First-principles data

r2SCAN+U predicts that Ni2Co(PO4)2 (space group P2_1) has a paramagnetic Curie–Weiss temperature of -29 K.

r2SCAN predicts that VCr3Ni12 (space group P4/mmm) has an electron occupation of the 3d subshell per vanadium atom of 3.9, an occupied V 3d band centre relative to EF of -2.90 eV, an electron occupation of the 3d subshell per chromium atom of 5.1, an occupied Cr 3d band centre relative to EF of -2.37 eV, an electron occupation of the 3d subshell per nickel atom of 8.8 and an occupied Ni 3d band centre relative to EF of -2.20 eV.

r2SCAN gives Sr3Ga4Sn4 (space group Immm) an unscreened plasma energy of the conduction electrons of 4.03 eV, a minimum unscreened plasma energy over polarizations of 1.27 eV, a lowest volume plasmon energy Ep of 11.92 eV, an opaque-surface solar absorptance α_sol of 43 %, a fraction of daylight transmitted by a 10-nm-thick film of 21 % and a spectral width of the hyperbolic regime of 0.00 eV.

r2SCAN predicts that Cr2Al (space group I4/mmm) has a net magnetic moment μ of 0.0 μB per atom.

r2SCAN+rVV10 gives Mg2ZrN2 (space group P-3m1) a spectral width of the hyperbolic regime of 0.92 eV and an avg. Im ε_inter for λ from 800 to 2500 nm of 13.

r2SCAN predicts that Ti2TaPt5 (space group Ibam) has an electron occupation of the 3d subshell per titanium atom of 2.8, an occupied Ti 3d band centre relative to EF of -2.63 eV, an electron occupation of the 5d subshell per tantalum atom of 3.9, an occupied Ta 5d band centre relative to EF of -3.68 eV, an electron occupation of the 5d subshell per platinum atom of 8.9 and an occupied Pt 5d band centre relative to EF of -4.15 eV.

r2SCAN gives ordered FeGa0.2Al0.8 (space group P4/mmm) a logarithmic derivative of the magnetic moment with respect to volume of 0.85 and a bulk modulus under hydrostatic loading of 140 GPa.

r2SCAN gives CaFeRhGe2 (space group I-4m2) an elastic tensor component C11 of 159 GPa, an elastic tensor component C12 of 62.1 GPa, an elastic tensor component C13 of 75.9 GPa, an elastic tensor component C33 of 157 GPa, an elastic tensor component C44 of 57.1 GPa and an elastic tensor component C66 of 55.0 GPa.

r2SCAN gives YbP (ytterbium monophosphide) (space group Fm-3m) a CIELAB lightness L* of 60, a CIE a* of 2, a yellowness (b*) of 1 and a CIELAB chroma of 2.

r2SCAN+rVV10 gives TeSeBr (space group Cmcm) a DOS at EF with SOC of 0.25 per eV per atom.

r2SCAN predicts that ordered ScIr2Ga0.5Al0.5 (space group P4/mmm) has an electron occupation of the 3d subshell per scandium atom of 1.9, an occupied Sc 3d band centre relative to EF of -3.49 eV, an electron occupation of the 5d subshell per iridium atom of 8.1, an occupied Ir 5d band centre relative to EF of -3.46 eV, an electron occupation of the 4s subshell per gallium atom of 1.2 and an occupied Ga 4s band centre relative to EF of -8.07 eV.

HSE06 predicts that Ce2O(CN2)2 (space group C2/c) has a calculated minimum direct band gap of 3.66 eV.

r2SCAN predicts that NaMg4V3O12 (space group I-42d) has a Na-site Vzz of 0.51 ×10²¹ V/m², a Na-site field-gradient asymmetry parameter of 0.00, a magnitude of the Na quadrupole coupling constant of 1.29 MHz and a Na NQR frequency ν_NQR (highest line) of 0.646 MHz.

r2SCAN gives CrMnPd4Ga2 (space group P4/mmm) a real part of the dielectric constant at a wavelength of 633 nm of -0.27 and a dielectric loss factor ε″ at 633 nm wavelength of 23.

r2SCAN predicts that LiPdIO6 (space group P-31c) has a me* (DOS) of 9.8 m_0, a conduction band effective density of states Nc at 300 K of 7.7e+20 cm^-3, an energy separation to the next conduction band of 0.00 eV, a mh* of 3.6 m_0, a hole DOS effective mass of 10 m_0 and an effective density of states in the valence band at 300 K of 8.3e+20 cm^-3.

r2SCAN predicts that Y2CoIn (space group P4/mmm) has an electron occupation of the 5p subshell per indium atom of 2.3 and an occupied In 5p band centre relative to EF of -2.01 eV.

r2SCAN shifted to the HSE06 gap predicts that SrBi2F8 (space group C2/m) has a principal index of refraction at λ = 589 nm with vibration direction 29° from c of 1.74, an index of refraction at 589 nm along a principal axis tilted 17° from a of 1.76 and a refractive index for 589 nm light polarised parallel to the b-axis of 1.77.

r2SCAN+U predicts that Cu4O(AsO4)2 (space group Pnma) has an atomic volume of 12 Å^3/atom. Experimentally, it has a volume of 12.16 Å³/atom (diffraction).

r2SCAN predicts that GeNb2O6 (space group R3m) has a ΔHf of -2.5 eV atom⁻¹.

r2SCAN gives MnRhCuSn (space group F-43m) an electron occupation of the 3d subshell per manganese atom of 5.5, an occupied Mn 3d band centre relative to EF of -3.15 eV, an electron occupation of the 4d subshell per rhodium atom of 8.6, an occupied Rh 4d band centre relative to EF of -2.66 eV, an electron occupation of the 3d subshell per copper atom of 9.8 and an occupied Cu 3d band centre relative to EF of -3.50 eV.

r2SCAN predicts that Sc3Pd2Ag3 (space group P-62m) has a density of states at the Fermi level of 0.74 per eV per atom.

r2SCAN shifted to the HSE06 gap gives Ba4ZrN4 (space group P-1) a calculated absorption onset relative to the band gap of 0.23 eV, a photon energy at which the direct absorption coefficient reaches 10 μm⁻¹ of 2.79 eV, a direct-transition absorption coefficient α(589 nm) of 1.1 per μm and a η_max of an ideal 0.5 μm thick solar cell (direct transitions only) of 21.0 %.

r2SCAN gives Ta3Nb2W3 (space group Immm) an orbital-resolved DOS at EF for Ta 5d (eV⁻¹ per Ta atom) of 0.88, an orbital-resolved DOS at EF for Nb 4d (eV⁻¹ per Nb atom) of 0.74 and an orbital-resolved DOS at EF for W 5d (eV⁻¹ per W atom) of 0.55.

r2SCAN gives Ca3Al2N4 (space group P2_12_12_1) an elastic tensor component C11 of 193 GPa, an elastic tensor component C12 of 52.4 GPa, an elastic tensor component C13 of 83.9 GPa, an elastic tensor component C22 of 240 GPa, an elastic tensor component C23 of 66.8 GPa and an elastic tensor component C33 of 218 GPa.

r2SCAN gives La2NiRh3As4 (space group P-4m2) a product of resistivity and electron mean free path along the least favourable axis of 35.0 ×10⁻¹⁶ Ω m².

r2SCAN predicts that ScPtSn (space group P-62m) has a bulk modulus B0 of 130 GPa.

r2SCAN predicts that Rb2Ce(BO3)2 (space group R-3m) has a hole effective mass in the ab plane of 1.6 m_0 and a hole mass parallel to the c-axis of 48 m_0.

r2SCAN+U predicts that Bi2ZnNiO6 (space group P2_1/c) has an atomic volume of 12 Å^3/atom.

HSE06 predicts that Y6NiI10 (space group P-1) has a calculated energy band gap of 0.9 eV.

r2SCAN+rVV10 predicts that Y2CuInTe4 (space group Cmcm) has a mean Bader effective charge QB of Y of 1.84 e, a mean Bader effective charge QB of Cu of 0.16 e, a mean Bader effective charge QB of In of 0.60 e and a mean Bader effective charge QB of Te of -1.11 e.

r2SCAN predicts that the 193Ir Mössbauer effect in Co8Ir (space group I4/mmm) has an Ir Mössbauer shift δ (w.r.t. Ir metal) of 0.89 mm/s.

r2SCAN predicts that gordonite (MgAl2(PO4)2(OH)2·8H2O) has a ratio of bulk to shear moduli (K/G) of 1.69, a speed of sound (longitudinal) of 7.10 km/s, a sound velocity vT (shear mode) of 4.08 km/s, a Debye-averaged speed of sound of 4.53 km/s, a TD of 674 K and a minimum lattice contribution to the thermal conductivity of 2.1 W m⁻¹ K⁻¹.